Simulation summary

| Crystal | Space group | System | experiment | Method | Remark | Result |
|---|---|---|---|---|---|---|
| Mg4Zn2S3Te3 | P3m1 | - | - | PET-OMat-S+D3(BJ) (machine-learned potential) | - | energy of formation -0.96 eV/atom |
| Sn2Ge2SeTe3 | Pm | +0.8% uniaxial strain along [010] | - | r²SCAN0 | - | computed band gap 1.47 eV |
| zinc-blende magnesium telluride | - | pressure: 4.5 GPa | - | DFT-PBEsol | - | mean electron mass 0.35 m_e |
| W2Mo2SeTe7 | P3m1 | - | - | DFT-HSE06 | - | computed band gap 0.77 eV |
| Zr6CuBi2 | P-62m | - | - | DFT-r2SCAN | - | volume 22.4 Å³/atom |
| Nb4Ta3Mo2 | P-3m1 | - | - | WC+SOC | doubtful | density of states within about 0.2 eV of the Fermi level 1.050 states/eV per atom |
| tetragonal YNbO4 | I41/a | - | YNbO4 (C2/c): volume 12.36 Å³/atom (diffraction) | MACE-MPA-0+D3(BJ) (machine-learned potential) | - | volume 12.7 Å³/atom |
| elpasolite Rb2KYF6 | Fm-3m | - | - | BEEF-vdW | - | mean electron mass 0.55 m_e |
| TiNbF6 | Fm-3m | - | - | DFT-r2SCAN | doubtful: a missing or small moment may come from starting with too little spin, or none | energy of formation -3.23 eV/atom |
| La2IrO5 | I4/m | -1.6% biaxial strain in the (100) plane | - | optB88-vdW | - | density of states within about 0.4 eV of the Fermi level 0.581 states/eV per atom |
| CoPtPd2Si5 | P3m1 | - | - | rev-vdW-DF2 | - | computed band gap 0.00 eV |
| Pb3ZrTi2O9 | Pm | +2.4% uniaxial strain along [001] | - | PET-MAD-S 1.6 (machine-learned potential) | - | volume 13.6 Å³/atom |
| Pb7Se3Te4 | R-3m | uniaxially strained by +1.6% along [0001] | - | SCAN | - | volume 32.1 Å³/atom |
| HfZrTi2Si8 | Pm | (100) biaxial strain, ε = +0.8% | - | LAK | - | computed band gap 0.00 eV |
| Fe5CoPd6 | Immm | - | - | GAM | - | density of states within about 0.4 eV of the Fermi level 0.852 states/eV per atom; spin polarisation near the Fermi level -69.58 %; largest spin moment on one atom 3.204 μB |
| FeRhPt4 | Amm2 | - | - | DFT-PBEsol | - | reflectance at 589 nm 70.64 %; refractive index at 589 nm 2.637; extinction coefficient at 589 nm 4.764; refractive index at 193 nm 1.143; extinction coefficient at 193 nm 1.576 |